* β-Ge3N4 (P63/m), (0001) surface, 4.7 Å film: PBE surface energy per unit area 2.0 J/m^2
* ordered MoS₁.₅Se₀.₅ (P3m1, no. 156), P-for-S substitution (site 3 of 3), substitution level 1/12: optB86b-vdW (remark: doubtful: it includes the strain energy of another functional's geometry) substitution energy E_sub 1.7 eV
* Li₄GeO₄ (Cmcm, no. 63): HSE06@PBE computed band-gap energy 5.9 eV
* ScAlIn₂O₆ (scandium aluminum indium oxide) (R3, no. 146): PBE (remark: doubtful: it includes the strain energy of another functional's geometry) excess enthalpy over a mechanical mixture of R3 ScIn₃O₆ and R3 ScAl₃O₆ 31.08 meV atom⁻¹
* intermetallic NbVW₂ (P2/m, no. 10): PBEsol D(E) averaged from about 0.4 eV below to about 0.4 eV above E_F 0.785 states/eV per atom
* α-Gd: r2SCAN avg. Fermi velocity v_F 4.280 10⁵ m/s, maximum atom-resolved spin moment 7.082 Bohr magnetons [observed: ordered moment 6.44 μB (single crystal, for Gd, local 4f moment by spin density integration, below saturation at unstated measurement temperature, excludes conduction electron polarization, polarized neutron diffraction)]
* (0 0 1)-oriented intermetallic CaBi₂ surface (Cmcm, no. 63), 11.3 Å thick film: r2SCAN+rVV10 D(E) averaged from about 0.2 eV below to about 0.2 eV above E_F 0.633 states/eV per atom
* CdMnS₂ (cadmium manganese sulfide) (Pmn2₁, no. 31): SevenNet-l3i5 (machine-learned potential) volume per atom 24 Å^3/atom
* Sb (Im-3m): PBE volume per atom 27 Å^3/atom [observed: Sb (R-3m): volume 30.20 Å³/atom (diffraction)]
* NiSiAs (F4̄3m, no. 216): PBEsol a-axis lattice constant 5.627 Å
* β1-Ni₃Si, neutral vacant Ni site, 32-atom host supercell: LDA (remark: doubtful) D(E) averaged from about 0.4 eV below to about 0.4 eV above E_F 0.562 states/eV per atom
* (1 0 0)-oriented FeB-type TiSi surface, 9.7 Å thick film: PBEsol work function 3.0 eV
* ordered Sn₀.₇₅Ge₀.₂₅O₂ (Pmmm, no. 47), neutral interstitial H, 24-atom supercell, referenced to the pure elements: vdW-DF-C09 formation energy -0.4 eV
* alpha-PtO₂ (P3̄m1, no. 164), nanosheet, 1-layer slab: HSE06@PBE electron affinity χ 5.0 eV
* (0 1 0)-oriented ordered Sn₀.₅Ge₀.₅O₂ surface (Cmmm, no. 65), 13.1 Å thick film: rigid-ion Morse (force field) surface energy per unit area 1.9 J/m^2
* PdNiGe2 (P21/m), (010) surface, 3.5 Å film: PET-OMat-S (machine-learned potential) surface energy per unit area 0.9 J/m^2